Computed values

With r2SCAN, we obtain for rhombohedral Ba2BiSbO6 a mean atomic volume of 15.7 Å³/atom. Measurements on it find a volume of 15.66 Å³/atom (diffraction).
With PBEsol, we obtain for Ba1 Ge3 O9 Sn1 (P-6c2) (under an applied pressure of 16 GPa) a mean atomic volume of 13.5 Å³/atom. In the lab, Ba1 Ge3 O9 Sn1 (P-6c2) at ambient pressure shows a volume of 15.04 Å³/atom (diffraction).
Calculations on Nb1 W1 (Cmmm) with revPBE yield a mean atomic volume of 17.2 Å³/atom.
With PBE, we obtain for Co1 Pd1 (R-3m) a mean atomic volume of 13.4 Å³/atom.
Calculations on Li2 Nb1 Se2 (P-4m2) (P-4m2-type order, 33% pairs of dissimilar atoms) with rev-vdW-DF2 yield a mean atomic volume of 20.8 Å³/atom.
With PET-MAD-S 1.6 (machine-learned potential), we obtain for Ge2 N4 Si1 (Cc) ((100) plane strained biaxially by +3%) a mean atomic volume of 11.1 Å³/atom.
With MACE-MPA-0 (machine-learned potential), we obtain for Hf1 Nb3 O8 (Immm) a mean atomic volume of 12.4 Å³/atom.
Calculations on O8 Ta2 Ti1 Y1 (C2) with r2SCAN yield a mean atomic volume of 11.4 Å³/atom.
Calculations on Ga2 Na1 (I4/mmm) with PBEsol yield a mean atomic volume of 19.5 Å³/atom.
With r2SCAN, we obtain for karrooite (MgTi2O5) (Cmcm) (+2% biaxial strain in the (100) plane) a mean atomic volume of 11.6 Å³/atom. In the lab, unstrained MgTi2O5 (Cmcm) shows a volume of 11.37 Å³/atom (diffraction).
Calculations on FeCoB (Cm) (-1.6% uniaxial strain along [010]) with PET-OMat-S (machine-learned potential) yield a mean atomic volume of 8.8 Å³/atom.
With LDA, we obtain for Ga1 N2 Sc1 (P3m1) ((11-20) plane strained biaxially by +1.5%) a mean atomic volume of 12.7 Å³/atom.
Calculations on Co1 Fe2 O4 (Fd-3m) ((001) plane strained biaxially by +0.5%) with rigid-ion Morse (force field) yield a mean atomic volume of 10.3 Å³/atom.
With PET-OMat-S (machine-learned potential), we obtain for As2 Cu1 In1 Li2 (R3m) (under an applied pressure of 10 GPa) a mean atomic volume of 16.5 Å³/atom.
Calculations on Co4 Fe1 Ni1 (P3m1) ((0001) plane strained biaxially by +0.5%) with SevenNet-0 (machine-learned potential) yield a mean atomic volume of 11.0 Å³/atom.
With PET-OMat-S (machine-learned potential), we obtain for N2 Pb1 Ti1 (R-3m) (under an applied pressure of 4 GPa) a mean atomic volume of 12.9 Å³/atom.